Calculated properties

Q: What does r²SCAN give for Ga2SnTe in I-42d, no. 122?
A: The volume per atom is 30.0 Å^3/atom.

Q: What does SevenNet-0 (machine-learned potential) give for Hf2SnTiO8 in Cmm2, no. 35 (remark: without LO-TO splitting)?
A: The highest phonon wavenumber at q = 0 (without LO–TO splitting) is 745 1/cm.

Task: estimate the HSE result for SrCaSn2N4 in P4mm, no. 99.
Answer: ρ 5.448 g cm⁻³, average nearest-neighbor distance 2.137 Å, unit-cell parameter a 3.925 Å, lattice parameter c 8.332 Å and ⟨d⟩ from the Sn site to its 5 NNs 2.128 Å

Task: estimate the PBEsol+D3(BJ) result for SrLa2Ag in P4mm, no. 99 (remark: doubtful).
Answer: avg. Fermi velocity v_F 2.675 10⁵ m/s

Q: What does HSE give for Zn2Pb2Bi3As in C2?
A: The E_f is 0.05 eV/atom.

Q: What does r²SCAN give for Ba3B2Ti3O12 in P-62m, no. 189?
A: The lowest zone-center optical phonon frequency (negative if imaginary) is -154.9 1/cm, the relative permittivity ε_r (electronic contribution, averaged over directions) is 4.589, the n_avg (long-wavelength limit, mean over directions) is 2.142 and the birefringence (n_e − n_o) is 0.177.

Q: What does rVV10 give for CaVBr5Cl in P1?
A: The compression modulus is 14 GPa.

Q: What does GGA-PBEsol give for SnCd3SSe3 in R3m, no. 160 (P = 1 GPa)?
A: The lowest zone-center optical phonon frequency (negative if imaginary) is 52.14 1/cm.

Task: estimate the HSEsol result for Zr2Ta2CN in P2/m, no. 10.
Answer: N(E) within ~0.2 eV of E_F 0.351 states/eV per atom

Task: estimate the HSE result for SrAg3Ga2 in P6/mmm, no. 191.
Answer: N(E) within ~0.2 eV of E_F 0.366 states/eV per atom

Q: What does GGA-PBEsol give for SrPtO3 in Imma?
A: The E_f is -1.54 eV/atom.

Task: estimate the HSE result for Ta2W4Mo in R-3m, no. 166 (+0.8% [0001] uniaxial strain).
Answer: N(E) within ~0.2 eV of E_F 0.283 states/eV per atom, strain energy 0.957 meV per atom and uniaxial stress (tension positive) 2.118 GPa

Q: What does r²SCAN give for TiCrN2 in P4/mmm, no. 123?
A: The magnetic moment per atom is 0.64 μB per atom.

Q: What does GGA-PBEsol give for SnHg2TeSSe in P2_1, no. 4 (remark: without LO-TO splitting)?
A: The highest phonon wavenumber at q = 0 (without LO–TO splitting) is 285 1/cm.

Task: estimate the PET-OMat-S (machine-learned potential) result for CuTlGeS4 in I-4, no. 82.
Answer: elastic constant C44 27.14 GPa, Poisson's ratio (Voigt–Reuss–Hill average) 0.274, polycrystalline longitudinal sound velocity 3.481 km s⁻¹, aggregate shear-wave velocity V_S 1.944 km s⁻¹ and Debye temperature Θ_D from the average sound velocity 223.8 K

Task: estimate the HSE result for Ir2Cd3 in P-3m1, no. 164 (remark: without LO-TO splitting).
Answer: highest phonon wavenumber at q = 0 (without LO–TO splitting) 214 1/cm

Q: What does mBEEF give for ZrIrAgAl in F-43m, no. 216?
A: The N(E) within ~0.2 eV of E_F is 0.638 states/eV per atom and the avg. Fermi velocity v_F is 3.964 10⁵ m/s.

Q: What does HSE give for Sr4BaO5 in I4/mmm, no. 139?
A: The computed smallest valence-to-conduction band gap at the same k-point is 3.690 eV.

Q: What does mTASK give for BeCN2 in I-4m2, no. 119 (remark: doubtful)?
A: The harmonic mean of the directional hole effective masses is 0.794 m₀.

Q: What does PBEsol+SOC give for Sc3Ru2Tl in P4/mmm, no. 123?
A: The N(E) within ~0.2 eV of E_F is 0.481 states/eV per atom.

Task: estimate the GGA-PBEsol result for CdY2SiO6 in R-3, no. 148.
Answer: VRH shear modulus G 49.71 GPa, aggregate Young's modulus Y (VRH) 133.7 GPa, elastic constant C11 284.7 GPa, elastic constant C12 145.0 GPa and elastic constant C13 61.72 GPa

Q: What does HSE give for K4H3Br in Pmmm, no. 47?
A: The computed bandgap energy is 4.54 eV.

Q: What does GGA-PBEsol give for Cs2MoF5 in P4/mmm (remark: not the ground state)?
A: The lowest zone-center optical phonon frequency (negative if imaginary) is 41.23 1/cm.

Q: What does GGA-PBEsol give for HfRu2P2 in I4/mmm, no. 139?
A: The N(E) within ~0.2 eV of E_F is 0.338 states/eV per atom.

Q: What does HSE give for Hf3VCN3 in I4mm (remark: not the ground state)?
A: The magnetic moment per atom is 0.29 μB per atom.

Q: What does r²SCAN give for w-BN in P63mc?
A: The volume per atom is 5.9 Å^3/atom.
In experiments on BN (F-43m), the volume is 5.91 Å³/atom (diffraction).

Task: estimate the r²SCAN+rVV10 result for AuZn5 in P-62m, no. 189 (biaxially strained by -1% in the (0001) plane).
Answer: volume per atom 14.1 Å^3/atom

Task: estimate the DD-r²SCANH result for Ruddlesden-Popper Sr2TiO4 in I4/mmm (+1.2% shear strain between [110] and [001]).
Answer: computed bandgap energy 4.30 eV
When unstrained Sr2TiO4 (I4/mmm) is measured, the band gap is 3.52 eV (powder, 295 K, diffuse reflectance).

Q: What does rev-vdW-DF2 give for Ni3Si in Pm-3m, no. 221?
A: The N(E) within ~0.2 eV of E_F is 0.567 states/eV per atom and the avg. Fermi velocity v_F is 1.474 10⁵ m/s.

Task: estimate the DFT-LDA result for NiAl in Pmmn, no. 59.
Answer: N(E) within ~0.2 eV of E_F 0.563 states/eV per atom and avg. Fermi velocity v_F 4.535 10⁵ m/s

Task: estimate the r²SCAN result for BaPdInZn2 in I4mm.
Answer: ρ 6.896 g cm⁻³, average nearest-neighbor distance 2.784 Å, unit-cell parameter a 4.813 Å, lattice parameter c 10.17 Å and ⟨d⟩ from the Zn site to its 2 NNs 2.598 Å

Task: estimate the GGA-PBEsol result for MoGeSi in F222, no. 22.
Answer: polycrystalline longitudinal sound velocity 6.539 km s⁻¹, aggregate shear-wave velocity V_S 3.634 km s⁻¹ and Debye temperature Θ_D from the average sound velocity 499.3 K